{"compound": "Ni₅Pt₄", "space_group": "I4/mmm", "method": "DFT (r2SCAN)", "remark": "doubtful: it includes the strain energy of another functional's geometry", "formation energy [eV per atom]": -0.1}
{"compound": "BaZnGe₃", "space_group": "I4mm", "method": "DFT (r2SCAN)", "formation energy [eV per atom]": -0.3}
{"compound": "Y2Ni4GeAs3", "space_group": "P-4m2", "method": "MS-PBEl", "remark": "doubtful: it includes the strain energy of another functional's geometry", "formation energy [eV per atom]": -0.8}
{"compound": "Ti₄Nb₄Rh", "space_group": "I4/mmm", "method": "DFT (PBEsol)", "formation energy [eV per atom]": -0.2}
{"compound": "Pd₂Au₈Al", "space_group": "C2/m", "method": "hybrid DFT (HSE06)", "remark": "doubtful: it includes the strain energy of another functional's geometry", "formation energy [eV per atom]": -0.2}
{"compound": "HgMg₂ZnTe₄", "space_group": "Pmm2", "method": "WC", "formation energy [eV per atom]": -0.5}
{"compound": "WSnS₂Te₂", "space_group": "Cm", "system": "nanosheet, 1 layer", "method": "rVV10", "formation energy [eV per atom]": 0.0}
{"compound": "WMo2Ru5", "space_group": "Fmm2", "method": "PET-OMat-S (machine-learned potential)", "formation energy [eV per atom]": 0.0}
{"compound": "NaCrF6", "space_group": "Fm-3m", "method": "DFT (LDA)", "remark": "doubtful: it includes the strain energy of another functional's geometry", "formation energy [eV per atom]": -2.6}
{"compound": "In3Ga2Sn2", "space_group": "C2/m", "method": "vdW-DF-C09", "remark": "doubtful: it includes the strain energy of another functional's geometry", "formation energy [eV per atom]": 0.0}
{"compound": "Fe₂IrRh₃Pt₃", "space_group": "Cm", "method": "DFT (PBEsol)", "remark": "not the ground state", "formation energy [eV per atom]": -0.1}
{"compound": "h-BaTiO₃", "method": "DFT (PBEsol)", "formation energy [eV per atom]": -3.2, "observed": "BaTiO3 (P4mm): formation enthalpy = -1660 kJ/mol (298 K, Barin's thermochemical tables)"}
{"compound": "Pt2GaSi", "space_group": "P21/m", "method": "DFT (LDA)", "remark": "doubtful: it includes the strain energy of another functional's geometry", "formation energy [eV per atom]": -0.7}
{"compound": "Ti₂CoGe", "space_group": "Pmc2₁", "method": "DFT (PBEsol)", "formation energy [eV per atom]": -0.5}
{"compound": "HfTi₄C₂N₃", "space_group": "C2/m", "method": "DFT (r2SCAN)", "formation energy [eV per atom]": -1.6}
{"compound": "Sc₃AsSe₂", "space_group": "C2/m", "method": "DFT (r2SCAN)", "formation energy [eV per atom]": -1.8}
{"compound": "Y₄SnTe₄", "space_group": "C2/m", "method": "DFT (PBEsol)", "formation energy [eV per atom]": -1.3}
{"compound": "K6Na6BiSb3", "space_group": "Cm", "method": "DFT (PBEsol)", "formation energy [eV per atom]": -0.4}
{"compound": "Sr₂AgCuBiAs", "space_group": "Cm", "method": "PET-OMat-S (machine-learned potential)", "formation energy [eV per atom]": -0.6}
{"compound": "Hf₃Zr₃AuSb₂", "space_group": "P6̄2m", "method": "DFT (PBEsol)", "formation energy [eV per atom]": -0.6}
{"compound": "Zr₂Sn", "space_group": "I4/mcm", "method": "hybrid DFT (HSE06)", "remark": "doubtful: it includes the strain energy of another functional's geometry", "formation energy [eV per atom]": -0.5}
{"compound": "PtPdSe₃S", "space_group": "Cm", "method": "r2SCAN+D3(BJ)", "formation energy [eV per atom]": -0.4}
{"compound": "AsP", "space_group": "C2/m", "method": "DFT (PBEsol)", "remark": "doubtful: it includes the strain energy of another functional's geometry", "formation energy [eV per atom]": 0.1}
{"compound": "Sc4HfNi5", "space_group": "P4/mmm", "method": "DFT (r2SCAN)", "formation energy [eV per atom]": -0.5}
{"compound": "La₆Ga₂BC", "space_group": "Cm", "method": "DFT (r2SCAN)", "formation energy [eV per atom]": -0.3}
{"compound": "Nb₃Rh", "space_group": "Fm3̄m", "method": "PET-MAD-S 1.6 (machine-learned potential)", "formation energy [eV per atom]": -0.2}
{"compound": "Cs₂PdS₂", "space_group": "Immm", "method": "r2SCAN+SOC", "formation energy [eV per atom]": -1.1}
{"compound": "Ca₄Ag₁₆Bi₃Sb", "space_group": "P4̄3m", "method": "DFT (PBEsol)", "formation energy [eV per atom]": -0.3}
{"compound": "TiBi", "space_group": "P4/nmm", "method": "DFT (LDA)", "remark": "doubtful: it includes the strain energy of another functional's geometry", "formation energy [eV per atom]": -0.2}
{"compound": "Ca2LaYGa4Si3Ge", "space_group": "Cm", "method": "DFT (r2SCAN)", "formation energy [eV per atom]": -0.6}
{"compound": "TiPtNiZn", "space_group": "I4̄m2", "method": "r2SCAN+rVV10", "formation energy [eV per atom]": -0.7}
{"compound": "AgNbSe₃", "space_group": "Cmcm", "method": "DFT (r2SCAN)", "formation energy [eV per atom]": -0.6}